We ran PBEsol on TiZrVC2 in R3m, no. 160 (on the lattice of TiTaVC2) and found that its bulk resistivity at room temperature is 24.5 micro-ohm cm. We ran PBEsol on YInN2 in P3m1, no. 156 and found that its bulk elastic modulus is 113 GPa. We ran PBEsol on half-Heusler LuPtSb in F-43m and found that its lowest zone-center optical phonon frequency (negative if imaginary) is 140.0 cm-1. When alpha-Ca is calculated with PBEsol, the near-Fermi-level density of states (DOS, window half-width ≈ 0.2 eV) is 1.245 states/eV per atom, the mean carrier speed at the Fermi energy is 3.530 10⁵ m/s, the arithmetic mean of the Voigt and Reuss shear moduli is 8.21 GPa, the aggregate Young's modulus Y (VRH) is 21.37 GPa, the C11 is 22.88 GPa and the C12 is 15.52 GPa. When Ca (Fm-3m) is measured, the shear modulus is 7.5 GPa (fcc), the Young's modulus is 20 GPa (fcc), the C11 is 27 GPa and the C12 is 18.22 GPa (inelastic neutron scattering). We ran vdW-DF-C09 on Ti2CGe MAX phase in P63/mmc (remark: doubtful: it includes the strain energy of another functional's geometry) and found that its heat of formation is -0.94 eV atom⁻¹. We ran PBEsol on CuRu3Al2 in P-3m1, no. 164 (on the lattice of NbRu3Al2) and found that its phonon-limited basal-plane resistivity at 300 K is 37.49 micro-ohm cm, its ρph(300 K) along c is 49.16 micro-ohm cm, its e-ph coupling constant is 0.663 and its mean free path of electrons at 300 K is 2.249 nm. We ran r²SCAN on ε-Ti2N in P42/mnm (+2.4% uniaxial strain along [110]) and found that its cell volume per atom is 12.5 Å³/atom. As measured, unstrained Ti2N (P42/mnm) has a volume of 12.37 Å³/atom (diffraction). When La4AsP3 in Pm-3m is calculated with PBEsol, the cell volume per atom is 27.1 Å³/atom. We ran PET-OMAD-S (machine-learned potential) on Ca4Te3Se in Pm-3m, no. 221 and found that its arithmetic mean of the Voigt and Reuss shear moduli is 26.31 GPa, its aggregate Young's modulus Y (VRH) is 63.84 GPa, its maximum zone-centre phonon frequency ω_max of the modelled cell is 191.1 cm-1, its excess enthalpy over a mechanical mixture of Fm-3m CaSe and Fm-3m CaTe is 30.65 meV/atom, its Hill-averaged Poisson ratio is 0.213 and its longitudinal sound speed in the polycrystalline material is 4.077 km s⁻¹. We ran PBEsol on Ga3AlSb4 in R3m, no. 160 and found that its C33 is 104.5 GPa, its C44 is 27.05 GPa, its Hill-averaged Poisson ratio is 0.256, its calculated Vickers hardness (empirical relation) is 4.627 GPa, its longitudinal sound speed in the polycrystalline material is 4.228 km s⁻¹ and its polycrystalline transverse sound velocity is 2.423 km s⁻¹. We ran PBEsol on hcp Mg and found that its lowest zone-center optical phonon frequency (negative if imaginary) is 128.2 cm-1, its phonon-limited basal-plane resistivity at 300 K is 4.011 micro-ohm cm, its ρph(300 K) along c is 3.425 micro-ohm cm and its mean free path of electrons at 300 K is 26.31 nm. Measurements on Mg (P63/mmc) find a resistivity of 4.52 μΩ cm (hcp, in the basal plane, 293 K) and a resistivity of 3.77 μΩ cm (single crystal, along c, 291 K). We ran LDA on D022 NbAl3 in I4/mmm, no. 139 and found that its computed E_gap is 0.00 eV. In the lab, NbAl3 (tI8 (Al3Ti type), I4/mmm) shows a band gap of 0 eV (a metal, no gap). When KS3Br in R3m is calculated with PBEsol, the lowest zone-center optical phonon frequency (negative if imaginary) is -78.56 cm-1. When NiAs-type RhTe is calculated with PBE, the heat of formation is -0.25 eV atom⁻¹. We ran PBEsol on antiperovskite Sr3PbO in Pm-3m, no. 221 and found that its bulk elastic modulus is 46 GPa. When BaSrMo2O8 in I-4, no. 82 is calculated with PBEsol, the longitudinal sound speed in the polycrystalline material is 4.641 km s⁻¹, the polycrystalline transverse sound velocity is 2.425 km s⁻¹ and the elastic Debye temperature θD is 324.7 K. We ran PBEsol on LiPt3 in Pm-3m, no. 221 and found that its bulk elastic modulus is 214 GPa. We ran PBEsol on HSE06 bands with spin–orbit coupling on GaAlN2 in P4/mmm, no. 123 (+1.5% uniaxial strain along [110]) and found that its electron mobility averaged over all directions at 300 K is 884.8 cm² V⁻¹ s⁻¹, its electron mobility μe in the loading direction at T = 300 K is 763.5 cm² V⁻¹ s⁻¹ and its average μe perpendicular to the stress direction at T = 300 K is 945.5 cm² V⁻¹ s⁻¹. When Al0.5Ga0.5N (alloy, P63mc) is measured, the electron mobility is 33.6 cm²/(V s) (film, doped, 1.4e+18 carriers per cm³, 295 K, Hall mobility, van der Pauw Hall effect). We ran r²SCAN on Li2CN2 in I4/mmm, no. 139 (+2% uniaxial strain along [001]) and found that its electron effective mass is 0.70 m₀. When cubic BAs in F-43m (+3.6% uniaxial strain along [111]) is calculated with LDA, the cell volume per atom is 13.8 Å³/atom. Measurements on unstrained BAs (F-43m) find a volume of 13.63 Å³/atom (diffraction). We ran PET-OMAD-S (machine-learned potential) on HgZnS2 in R3m, no. 160 and found that its arithmetic mean of the Voigt and Reuss shear moduli is 22.65 GPa, its aggregate Young's modulus Y (VRH) is 60.92 GPa, its C11 is 96.15 GPa, its C12 is 46.37 GPa, its C13 is 46.50 GPa and its C33 is 120.3 GPa. When Ti2AlB6 in R-3m, no. 166 is calculated with LDA, the longitudinal sound speed in the polycrystalline material is 11.52 km s⁻¹, the polycrystalline transverse sound velocity is 7.369 km s⁻¹ and the elastic Debye temperature θD is 1197 K. We ran PBEsol on rock-salt LiBr in Fm-3m, no. 225 (at 15 GPa) (remark: without LO-TO splitting) and found that its highest optical phonon frequency at Γ is 354 cm-1. As measured, LiBr (Fm-3m) has a highest zone-centre phonon of 171 cm⁻¹ (film, 295 K, far-infrared transmission minimum). When MgO (+3.38% shear strain between [001] and [110]) is calculated with PBEsol, the computed minimum direct band gap is 4.496 eV. When unstrained MgO (Fm-3m) is measured, the band gap is 7.8 eV (direct). When PbSb2O6-type SrSb2O6 is calculated with PET-OMat-S (machine-learned potential), the direction-averaged lattice contribution to the thermal conductivity at 300 K is 8.190 W/m-K, the lattice thermal conductivity perpendicular to the c axis at 300 K is 10.41 W/m-K, the κL along the c axis at 300 K is 3.742 W/m-K and the direction-averaged lattice contribution to the thermal conductivity at 300 K with every element isotopically pure is 8.238 W/m-K. We ran HSE06 on TlBiTe2 in R-3m and found that its computed minimum direct band gap is 0.295 eV. We ran SevenNet-0 (machine-learned potential) on TiHfCP in P4/mmm, no. 123 and found that its lowest zone-center optical phonon frequency (negative if imaginary) is -289.4 cm-1. When BeTe in F-43m is calculated with HSEsol, the computed minimum direct band gap is 4.469 eV. Experiment gives it a smallest direct gap of 4.1 eV (298 K). When cubic TiAl3 is calculated with PET-OMAD-S (machine-learned potential), the bulk elastic modulus is 98 GPa. In the lab, TiAl3 (tI8, I4/mmm) shows a bulk modulus of 105.6 GPa (polycrystal, average of single-crystal constants). When GaBAs2 in P-4m2, no. 115 is calculated with PBEsol (remark: without LO-TO splitting), the highest optical phonon frequency at Γ is 607 cm-1. When Cd2SSe in P-4m2, no. 115 (+1% uniaxial strain along [001]) is calculated with PBEsol, the lowest zone-center optical phonon frequency (negative if imaginary) is 48.53 cm-1, the direction-averaged lattice contribution to the thermal conductivity at 300 K is 9.329 W/m-K, the lattice thermal conductivity perpendicular to the c axis at 300 K is 9.375 W/m-K, the κL along the c axis at 300 K is 9.237 W/m-K and the direction-averaged lattice contribution to the thermal conductivity at 300 K with every element isotopically pure is 9.618 W/m-K. When rhombohedral BaTiO3 in R3m, no. 160 (+0.5% biaxial strain in the (0001) plane) is calculated with PET-OMAD-S+D3(BJ) (machine-learned potential), the E_strain is 0.663 meV/atom and the half-trace of the in-plane stress tensor (compression negative) is 1.700 GPa.